DFT results

| Crystal | Space group | Case | Functional | Computed lowest direct bandgap [eV] | observed |
|---|---|---|---|---|---|
| InTe | R-3m | -1.6% biaxial strain in the (0001) plane | HSE06+D3(BJ) | 1.264 | unstrained InTe (I4/mcm): band gap = 0.22 eV (polycrystal, optical absorption) |
| orthorhombic Ga6PAs5 | #21 | on the lattice of Al6PAs5 | HLE17 | 0.748 | - |
| Mg3Zn3S2Te3Se | Cm | +1% uniaxial strain along [010] | N12-SX | 2.631 | - |
| rhombohedral ordered PbSe0.8Te0.2 | #166 | at 2 GPa | HISS | 0.822 | - |
| trigonal SrGeV2O8 | #147 | - | HSE06 | 4.910 | - |
| tetragonal K2TlTaSe4 | #121 | -3.6% biaxial strain in the (001) plane | r2SCAN+D3(BJ)+SOC | 2.199 | - |
| rhombohedral ordered Cd0.75Hg0.25Te | #160 | at 2 GPa | HSE06 | 1.050 | Cd0.75Hg0.25Te (alloy, F-43m): optical gap = 1.15 eV (film, electrodeposited as x = 0.72, annealed at 300 C with Hg loss, optical absorption) |
| rhombohedral Li2YO6I | #148 | at 16 GPa | HSE06 | 5.672 | - |
| rhombohedral NaNCO | #160 | - | PBE0 | 6.870 | - |
| trigonal Ga3P2As | #156 | on the lattice of Al3P2As | GW (G0W0 from PBE) | 1.693 | - |
| tetragonal LaAgMo2O8 | #82 | at 5 GPa | HSE06 | 3.799 | - |
| trigonal ordered Hf0.2Zr0.8S0.6Se1.4 | #156 | - | PBEsol0 | 2.244 | - |
| Na2InYI6 | R3 | - | r2SCAN+D3(BJ) | 2.827 | - |
| cubic LiYNiSi | #216 | - | r2SCAN | 1.109 | - |
| RhAsS | P213 | - | rMGGAC | 2.034 | - |
| rhombohedral CdCN2 | #166 | +4.5% shear strain between [0001] and [11-20] | DD-r2SCANH | 4.361 | - |